Calculations on BiAsO4 (I41/a) (-1% biaxial strain in the (110) plane) with r²SCAN yield a volume of 12.5 Å³ per atom. When unstrained BiAsO4 (I41/a) is measured, the volume is 12.58 Å³/atom (diffraction). Calculations on antiferroelectric KCN with r²SCAN yield a longest distance from C to its first shell of neighbours of 1.169 Å.